Computed values

corundum (alumina), substitutional Sb on the Al site, charge +2, defect conc. 1E20 cm-3, w/o free-carrier scattering
functional: PBEsol (partly with r2SCAN force constants) + T-matrix and Boltzmann transport
remark: the same calculation in r2SCAN missed its lab check on dopants that give free carriers; the defect's scattering is probably a little low
average phonon-defect scattering rate at 2 THz: 1.5 ns⁻¹
average phonon-defect scattering rate at 3 THz: 12 ns⁻¹
average phonon-defect scattering rate at 4 THz: 88 ns⁻¹
average phonon-defect scattering rate at 6 THz: 170 ns⁻¹
average phonon-defect scattering rate at 8 THz: 120 ns⁻¹
average phonon-defect scattering rate at 12 THz: 150 ns⁻¹

MoOI3 adsorbed on Si-terminated tetragonal MoSi2(112)
functional: detailed balance with unit sticking on optB88-vdW//rev-vdW-DF2
remark: the same calculation in rev-vdW-DF2 missed its lab check on binding energies; some starts fell apart, so it may be short-lived
log10 of the rate constant for desorption in s⁻¹ at 200 °C: -21.8
log10 of the rate constant for desorption in s⁻¹ at 300 °C: -14.7
log10 of the rate constant for desorption in s⁻¹ at 400 °C: -9.7

Co(CO)3(NO)(ads) on a-HfO2, OH site density 6.7 /nm², non-dissociative adsorption, θ = 0.84 nm⁻²
functional: ωB97M-V//r2SCAN+rVV10
remark: not checked against measurements; one small patch, and a learned potential made the glass
ΔE_ads (negative means binding): -0.70 eV

reaction Ir(MeCp)(cod)* → Ir(cod)* + (MeCp)* on Ir(111) precovered with 0.6 (MeCp) per nm², 1.61 nm² cell, cod: 1,5-cyclooctadiene
functional: optB88-vdW//rev-vdW-DF2
remark: the same calculation in rev-vdW-DF2 missed its lab check on clean surfaces' barriers; the saddle is mainly another motion than the bond's breaking; it binds differently on the clean surface; the clean surface's value is doubtful
difference in gas-referenced transition-state energy between the covered and clean surfaces (covered − clean): 0.33 eV

gas-phase dissociative ionization e⁻ + SiMe(OH)2 → Si(OH)2 + CH3⁺ + 2 e⁻
functional: ωB97M-V//ωB97X-D3(BJ)
remark: not checked against measurements
thermochemical reaction threshold ΔE(0 K): 11.31 eV

hexagonal La2O3 in P-3m1, N on O's site next to a vacancy of La, charge +2, on the O site with 4 La at 2.37 to 2.45 Å
functional: r²SCAN
remark: such values missed their lab check, which had only other elements
initial-state ΔBE(La 3d) vs. defect-free crystal (single atom at r = 4.7 Å from defect center): 0.32 eV

silicon (Si), Hf interstitial, charge +2, spin 1, about C3v symmetry, nucleus: Si with 4 Si at 2.33 to 2.44 Å and 1 Hf at 2.56 Å, 2.56 Å from the atom with the most spin
functional: PBEsol on HSE06 geometries
remark: the ground state is unsure; the isotropic part lacks core polarization
isotropic hyperfine constant a(²⁹Si): 1.78 MHz
²⁹Si anisotropic hyperfine parameter b (with A∥ = a + 2b): 0.97 MHz

amorphous InGaZnO4, Ga atom (bonded to 4 O; 2.41 Å from the defect) at interstitial H (charge +1; as a hydroxyl; nearest metals Ga at 2.3 Å, Ga at 2.4 Å, Zn at 2.6 Å, Zn at 2.6 Å and Ga at 2.9 Å)
functional: r²SCAN
remark: such values missed their lab check; a learned potential made the glass
⁷¹Ga C_Q: 17.0 MHz
asymmetry ηQ of the quadrupole coupling tensor: 0.36

gas-phase dissociation In(OMe)2⁻ → In(OMe)⁻ + OCH3
functional: ωB97M-V//ωB97X-D3(BJ)
remark: not checked against measurements
reaction energy for dissociation at 0 K: 3.54 eV

dissociative electron attachment to gas-phase MgBr(OH) forming OH⁻ and MgBr
functional: B2GP-PLYP-D3(BJ)//ωB97X-D3(BJ)
remark: not checked against measurements
thermochemical reaction threshold ΔE(0 K): 2.82 eV

L12 LuGa3
functional: GGA-PBEsol
remark: not checked against measurements
electron-phonon coupling constant λ: 0.561
transport EPC constant λtr: 0.563
logarithmic average phonon frequency ω_log: 13.0 meV
measured: electron–phonon coupling constant = 0.55 (cubic AuCu3-type, single crystal, by McMillan's formula, specific heat with McMillan inversion)

amorphous form of In2O3, O atom (bonded to 5 In; to 4 In without the defect; 2.51 Å from the defect) at an O vacancy holding one H (charge +1; as H on metal; the missing O was bonded to 4 In; nearest metals In at 1.8 Å, In at 2.6 Å, In at 2.6 Å, In at 3.6 Å and In at 3.6 Å)
functional: LAK on r2SCAN geometries
remark: such values missed their lab check; a learned potential made the glass; includes a lasting rearrangement of the glass
¹⁷O C_Q: 2.73 MHz